Calculated properties

According to DFT (PBEsol), marcasite-type ruthenium diarsenide [Pnnm] has a lattice constant a of 5.426 Å, a lattice constant b of 6.167 Å, a lattice constant c of 2.966 Å, a density of 8.397 g/cm³, a mean distance to the nearest neighbour of 2.434 Å and a shortest distance between two atoms of 2.434 Å. As measured, it has a = 5.41, b = 6.17 Å (on the paper's own axes) and a density of 8.25 g/cm³ (marcasite, from X-ray cell).
At the HSE06@PBE level, Ag1 C4 Li3 Mg2 O12 [P1] shows a calculated band gap of 5.02 eV.
According to DFT (PBEsol), the (10-10) surface of wurtzite CdSe [P63mc] (18.6 Å film) has a surface energy of 0.31 J/m2.
According to WC, a neutral As vacancy (site 4 of 4) in Ga5As4Sb [Cm] (30-atom cell, from the pure elements) (remark: doubtful: it includes the strain energy of another functional's geometry) has a formation energy of 2.72 eV.
According to DFT (PBEsol), a neutral Sb-on-Cr antisite defect (SbCr) in CuAl2-type chromium diantimonide [I4/mcm] (24 atoms/cell) has a mean outward shift of the defect site's first shell of neighbours of 0.139 Å and a largest shift of a host atom of 0.184 Å.
According to DFT (PBEsol), Hf1 N2 Zr1(10-10) [R-3m] (thickness t = 5.5 Å) has a calculated band gap of 0.00 eV.
According to DFT (PBE), Cl on the S site (ClS) in a sheet of S1 Se1 Ti1 (1/12 substitution) (remark: doubtful: it includes the strain energy of another functional's geometry) has a substitution energy of -0.51 eV.
According to DFT (PBEsol), Al1 Hf1(11-20) [P-6m2] (thickness t = 7.7 Å) has a work function of 3.24 eV.
According to MEAM (force field), Fe3 Mn1(11-20) [P-6m2] (thickness t = 3.7 Å) has a surface energy of 2.19 J/m2.
According to r2SCAN meta-GGA, Ge1 Ni2 Si1 Ti2(010) [P2<sub>1</sub>/m] (thickness t = 7.3 Å) has a work function of 4.49 eV.
At the DFT (PBE) level, Ge1 Mo1 O4 [Cmmm] (remark: not the ground state) shows a density of states within about 0.2 eV of the Fermi level of 0.392 states/eV per atom, a spin polarisation near the Fermi level of 73.17 % and a largest spin moment on one atom of 0.895 μB.
According to DFT (PBE), O3-potassium chromium disulfide(11-20) (thickness t = 7.2 Å) has an ionization potential of 3.11 eV.
According to rev-vdW-DF2, Nb1 Se1 Te1 [P6<sub>3</sub>mc] has a density of states within about 0.2 eV of the Fermi level of 1.022 states/eV per atom.
At the DFT (PBE) level, P on the C site (PC) in magnesium acetylide [I4/mmm] (1/16 substitution) (remark: doubtful) shows a net spin moment of the cell of 0.248 μB and a largest spin moment on one atom of 0.024 μB.
According to DFT-LDA, Hg3 Se1 Te4 Zn2(11-20) [R3m] (thickness t = 4.4 Å) (remark: doubtful: it includes the strain energy of another functional's geometry) has a surface energy of 0.22 J/m2.
At the DFT-LDA level, a neutral Y interstitial in YB6 [Pm-3m] (28-atom cell, Y-rich) (remark: doubtful) shows a formation energy of 3.92 eV.